Simulation summary

| Compound | Symmetry | System | Theory | Remark | Result | expt. |
|---|---|---|---|---|---|---|
| FeMn2Pd6 | No. 69 | strained +1.5% in shear between [100] and [010] | PBEsol | not the ground state | density of states within about 0.2 eV of the Fermi level 0.858 states/eV per atom; spin polarisation near the Fermi level -30.93 %; largest spin moment on one atom 3.665 μB; energy relative to the unstrained cell 0.943 meV/atom; shear stress 1.412 GPa | - |
| InGaAs2 | R-3m | - | r2SCAN-L | - | density of states within about 0.2 eV of the Fermi level 0.566 states/eV per atom; mean Fermi velocity 7.230 10⁵ m/s | - |
| C16H10ZnN4O2 | No. 2 | under 2 GPa | rVV10 | - | lowest optical phonon at the zone centre (negative if imaginary) -74.07 cm⁻¹ | - |
| CuO3Sn2 | No. 99 | uniaxial [110] strain of -0.75% | rev-vdW-DF2 | - | volume 16 Å³/atom | - |
| RbGeCl3 | Amm2 | - | HSE06 | - | volume 30 Å³/atom | RbGeCl3 (P21/m): volume = 30.86 Å³/atom (diffraction) |
| Mo6Nb | No. 166 | (0001) plane strained biaxially by +1.2% | PBEsol | - | density of states within about 0.2 eV of the Fermi level 0.530 states/eV per atom; energy relative to the unstrained cell 5.128 meV/atom; mean in-plane stress, positive in tension 4.716 GPa | - |
| CuAl2-type iron digermanide | - | uniaxial [001] strain of -1.5% | PBEsol | - | volume 14 Å³/atom | - |
| Co2FeRuY4 | No. 6 | (010) plane strained biaxially by +0.75% | r²SCAN | - | density of states within about 0.2 eV of the Fermi level 0.796 states/eV per atom; spin polarisation near the Fermi level -39.82 %; largest spin moment on one atom 2.196 μB | - |
| CeOPPt | No. 129 | - | PBEsol | doubtful: the average over energy may be far from the value at the Fermi level itself, and can even change the other way | density of states within about 0.2 eV of the Fermi level 1.264 states/eV per atom | - |
| C24H20Si | No. 114 | (110) plane strained biaxially by +1% | r2SCAN+D3(BJ)-ATM | - | volume 10 Å³/atom | unstrained C24H20Si (P-421c): volume = 10.29 Å³/atom (293 K, diffraction) |
| CaO3P | No. 148 | - | PBEsol | - | formation energy -2.2 eV/atom | - |
| manganese sulfide (MnS) | No. 119 | - | PBEsol | - | hole mass (harmonic mean over directions) 0.901 m_e; shear modulus (Hill average) 13.99 GPa; Young's modulus (Hill average) 38.81 GPa; largest spin moment on one atom 3.851 μB; Poisson's ratio (Hill average) 0.387; longitudinal speed of sound in a polycrystal 4.502 km/s | MnS (α, Fm-3m): ordered moment = 5 μB (for Mn, low temperature, neutron diffraction) |
| Bi2CuNaO2S2 | No. 115 | - | PBEsol+D3(BJ) | - | computed band gap 0.7 eV | - |
| Sr2CaBi2 | Cmc21 | - | SevenNet-0 (machine-learned potential) | without LO-TO splitting | highest zone-center phonon 160 cm-1 | - |
| Nb2NiSb | No. 11 | - | PBEsol | - | formation energy -0.2 eV/atom | - |
| ZrTlAl2 | P4/mmm | - | PBEsol | - | computed band gap 0.0 eV | - |